compound	symmetry	system	functional	cell volume per atom [Å3/atom]	experiment
tetragonal ordered Mg<sub>0.5</sub>Cd<sub>0.25</sub>Zn<sub>0.25</sub>O	P4/mmm	-	DFT (PBEsol)	10.6	-
orthorhombic CO<sub>2</sub>	Ima2	-	DFT (PBEsol)	9.2	CO2 (Pa-3): volume = 14.82 Å³/atom (150 K, diffraction)
hexagonal SnSrSe<sub>3</sub>	P6<sub>3</sub>/mmc	-	DFT (PBEsol)	27.3	-
orthorhombic Nb<sub>4</sub>CN<sub>3</sub>	Cmmm	-	r2SCAN meta-GGA	10.9	-
rhombohedral Sn<sub>4</sub>NiCo	R-3m	-	DFT-LDA	18.9	-
triclinic Al<sub>4</sub>PtCuCo<sub>2</sub>	P1	-	r2SCAN meta-GGA	12.8	-
monoclinic AgMo<sub>3</sub>	P2/m	[100] axis strained uniaxially by -1.5%	DFT-LDA	15.2	-
Zn3S2Te	I-4m2	-	Stillinger-Weber (force field)	22.8	-
ThCr2Si2-type Ir<sub>2</sub>YSi<sub>2</sub>	-	6 GPa	r2SCAN meta-GGA	15.9	Ir2YSi2 (P4/nmm) at ambient pressure: volume = 16.12 Å³/atom (293 K, diffraction)
orthorhombic CrTm<sub>2</sub>B<sub>2</sub>	Pnma	-	DFT (PBE)	17.4	-
trigonal Mo<sub>2</sub>TiCN<sub>2</sub>	P-3m1	-	DFT (PBEsol)	9.8	-
tetragonal TiZrHfN<sub>3</sub>	I4mm	+0.75% equibiaxial strain in (100)	DFT (PBEsol)	11.1	-
orthorhombic Ni<sub>6</sub>CoMn	Pmm2	[001] axis strained uniaxially by +3%	PET-OMat-S (machine-learned potential)	11.2	-
orthorhombic Al<sub>2</sub>GaN<sub>3</sub>	Cmc2<sub>1</sub>	-1.6% equibiaxial strain in (001)	MACE-MPA-0 (machine-learned potential)	10.7	-
stannite-type SnHgCu<sub>2</sub>S<sub>4</sub>	-	-	r2SCAN meta-GGA	21.3	-
monoclinic ordered In<sub>0.5</sub>Ga<sub>0.5</sub>P<sub>0.5</sub>Sb<sub>0.5</sub>	Pm	[100] axis strained uniaxially by -1.5%	PET-OMAD-S (machine-learned potential)	26.6	-